Calculated properties

trigonal GaAl2Sb3 (P3m1), +2.4% biaxial strain in the (10-10) plane by PBE (remark: doubtful: the gap is so narrow that the bands may be crossed or inverted) → calculated smallest direct gap 0.141 eV
rhombohedral ordered Sc0.5Al0.5N (R-3m), +1% biaxial strain in the (10-10) plane, other dimensions held by PBE → calculated smallest direct gap 2.583 eV
AgHgAsS3 (Cc) by HSE06@PBE → calculated smallest direct gap 2.260 eV [expt.: band gap = 1.9 eV (powder)]
orthorhombic CuInPI (I2_12_12_1), +1.5% shear strain between [010] and [001] by HSE06 (remark: doubtful: the step to a band edge, which was taken from another method's bands, may not hold here) → calculated smallest direct gap 1.100 eV
rhombohedral HgZnSn2O6 (R3) by PBE0@PBE → calculated smallest direct gap 2.738 eV
trigonal calcium zirconate (CaZrO3) (P3m1), +2% biaxial strain in the (0001) plane, other dimensions held by PBE → calculated smallest direct gap 3.394 eV
trigonal Mg2ZnO3 (P-3m1) by GW (G₀W₀@PBE) → calculated smallest direct gap 5.144 eV
GeSi5N8 (Pm), -1.5% biaxial strain in the (001) plane by GFN1-xTB (tight binding) → calculated smallest direct gap 4.181 eV
LaTaP2Cl2 (R-3m) by HSE06 → calculated smallest direct gap 0.319 eV
2H-molybdenum ditelluride (P6_3/mmc), +2% biaxial strain in the (0001) plane, other dimensions held by HSE06@PBE → calculated smallest direct gap 1.335 eV [expt.: unstrained MoTe2 (P63/mmc): smallest direct gap = 1.03 eV (room-temperature photoluminescence)]
tetragonal niobium oxytrichloride (NbOCl3) (P4_2/mnm), at 3 GPa by HSE06@PBE → calculated smallest direct gap 4.049 eV
trigonal Cs2CuScCl6 (P-3m1) by PBE0 → calculated smallest direct gap 4.359 eV
ZrMoS4, sheet, +2.4% biaxial strain in its plane by GFN1-xTB (tight binding) → calculated smallest direct gap 0.266 eV
tetragonal yttrium niobate (YNbO4) (P-4m2), at 6 GPa by HSE06@PBE → calculated smallest direct gap 4.181 eV [expt.: YNbO4 (C2/c) at ambient pressure: optical gap = 4.3 eV (luminescence excitation spectrum)]
NaH (Fm-3m), -1.2% uniaxial strain along [001] by PBE+D3(BJ) → calculated smallest direct gap 4.784 eV
rhombohedral GaAlO3 (R32), at 2.5 GPa by GW (G₀W₀@PBE) → calculated smallest direct gap 6.189 eV [expt.: GaAlO3 (alloy, R-3c): band gap = 6.45 eV (film, XPS energy-loss onset)]
triclinic ordered WS1.25Se0.75 (P1) by GW (G₀W₀@PBE) → calculated smallest direct gap 1.501 eV
trigonal ordered Cd0.25Zn0.75S (P3m1), +2.4% uniaxial strain along [0001] by PBE → calculated smallest direct gap 1.372 eV [expt.: Cd0.25Zn0.75S (alloy, P63mc): band gap = 3.2 eV (film, optical absorption)]
Na3BN2 (P21/c), -1.6% biaxial strain in the (100) plane by rev-vdW-DF2 → calculated smallest direct gap 1.906 eV
orthorhombic PbTiO2S (Amm2) by PBE → calculated smallest direct gap 1.544 eV
ordered MoSe1.5S0.5, two-dimensional structure by HSE03 → calculated smallest direct gap 1.783 eV
rhombohedral Bi2STe2 (R3m) by LDA (VWN) → calculated smallest direct gap 0.495 eV [expt.: Bi2STe2 (R-3m): band gap = 0.22 eV (polycrystal, from the Seebeck coefficient against temperature)]
monoclinic ordered MgS0.75Te0.25 (Pm), +0.75% uniaxial strain along [010] by r²SCAN → calculated smallest direct gap 2.787 eV
MgSnN2 (P3m1) by HSE06+D3(BJ) → calculated smallest direct gap 0.728 eV [expt.: MgSnN2 (alloy, Fm-3m): band gap = 2.3 eV]
rhombohedral NaLiTa2O6 (R3), +3% uniaxial strain along [1-100], other dimensions held by PBEsol → calculated smallest direct gap 3.160 eV
La4Y2O9 (R3), -1% biaxial strain in the (0001) plane by B3LYP+D3(BJ)-ATM → calculated smallest direct gap 6.096 eV
β-InSe (P63/mmc) by r2SCAN+D3(BJ) → calculated smallest direct gap 0.818 eV [expt.: band gap = 1.28 eV]
MoW2S6, sheet by PBEsol → calculated smallest direct gap 1.804 eV
trigonal GaBP2 (P3m1) by HSE06@PBE → calculated smallest direct gap 1.762 eV
monoclinic Sr2HfPbO6 (C2/m) by LAK → calculated smallest direct gap 2.598 eV
orthorhombic SnTiSi2O8 (Pmmm) by PBE → calculated smallest direct gap 1.322 eV
tetragonal BaCdBiF (P4/nmm), -1% uniaxial strain along [001] by PBEsol (remark: doubtful: the gap is so narrow that the bands may be crossed or inverted) → calculated smallest direct gap 0.099 eV